Formula  Symmetry  Case  Functional  Remark  Result  observed
MgO₅Zn₄  #119  -  DFT-PBEsol  -  a 3.235 angstrom; length of lattice vector c 22.64 angstrom  -
AlAsBSb  #160  -  DFT-PBE  -  volume 22 Å³/atom  -
tetragonal BaTiO3  P4mm  neutral Ti vacancy, 40-atom cell  DFT-PBEsol  -  average outward displacement of the defect's nearest neighbors 0.170 angstrom; maximum atomic displacement in the host lattice 0.227 angstrom  -
MoW₃  #71  (010) surface, 9.0-Å-thick slab  DFT-PBE  -  electron work function 4.7 eV  -
BGaNSb  #156  -  PET-OMAD-S (machine-learned potential)  -  volume 15 Å³/atom  -
zincblende gallium(III) arsenide  -  (110) surface, 4.0-Å-thick slab  HSE06@PBE  -  theoretical E_g 2.2 eV  bulk GaAs (zincblende, F-43m): band gap = 1.42 eV (298 K)
ilmenite-type zinc metatitanate  #148  (0001) surface, 9.2-Å-thick slab  WC  -  ionisation energy 6.5 eV  -
rutile tungsten dioxide  #136  -  DFT-PBE  -  volume 11 Å³/atom  WO2 (P21/c): volume = 11.09 Å³/atom (diffraction)
HfN₃VZr  #156  -  vdW-DF-cx  doubtful: the cell's symmetry or starting geometry may have kept it from a lower structure  near-Fermi-level density of states (DOS, window half-width ≈ 0.4 eV) 0.539 states/eV per atom  -
AlAs₄GaIn₂  #111  -  DFT (LDA)  doubtful: the gap is so narrow that the bands may be crossed or inverted  theoretical E_g 0.1 eV  -
PbFCl-type barium hydride chloride  -  (100) surface, 8.7-Å-thick slab  DFT-PBEsol  -  E_surf 0.5 J/m²  -
Al2PAs  P3m1  (11-20) surface, 15.7 Å film  HSE06@PBE  -  electron affinity (EA) 3.6 eV  -
As₂HfZr  #187  As-site Sb (next to 3 Hf and 3 Zr), with 6.25% antimony  DFT-PBE  -  a 3.842 angstrom; length of lattice vector c 12.90 angstrom; average nearest-neighbor distance at the 6-coordinate dopant site 2.828 angstrom; relative change in volume per atom 1.533 %  -
AlGa₂InSb₄  #8  -  SevenNet-l3i5+D3(BJ) (machine-learned potential)  -  bulk modulus K 43 GPa  -
PtS2  -  sheet  DFT-PBE  -  electron affinity (EA) 4.5 eV  -
HfS₂Se₂Te₂Zr₂  #5  -  PET-OMat-S (machine-learned potential)  doubtful: it includes the strain energy of another functional's geometry  E_form -1.3 eV/atom  -
CdH₂O₂  -  neutral vacant O site in a sheet, supercell of 35 atoms  TPSS  doubtful  electron affinity (EA) 1.5 eV  -
FeSi-type ruthenium monosilicide  -  Si-site Ge, 1 out of 16  revTPSS  doubtful: it includes the strain energy of another functional's geometry  substitutional energy 0.8 eV  -
AlInMgO₄  #160  Al-site Pb, 1 out of 4  DFT-PBEsol  -  substitutional energy 6.8 eV  -
Ce₂O₆Zr  #164  (10-10) surface, 6.6-Å-thick slab  DFT-PBEsol  -  electron affinity (EA) 3.8 eV  -
Al2ZrO5  Cmcm  -  DFT-PBEsol  -  transverse elastic wave velocity in the polycrystal 4.317 km s⁻¹; θ_D from elastic constants 642.9 K  -
bcc chromium metal  -  (110) surface, 10.0-Å-thick slab  optB88-vdW  doubtful  electron work function 5.0 eV  Cr (Im-3m): work function = 4.6 eV (clean surface)
Sn4S6TeSe  R3m  -  DFT-PBE  -  E_form -0.3 eV/atom  -
MoO₆W  #38  free-standing 2D crystal, 1-layer-thick film  DFT-r2SCAN  doubtful  electron affinity (EA) 8.1 eV  -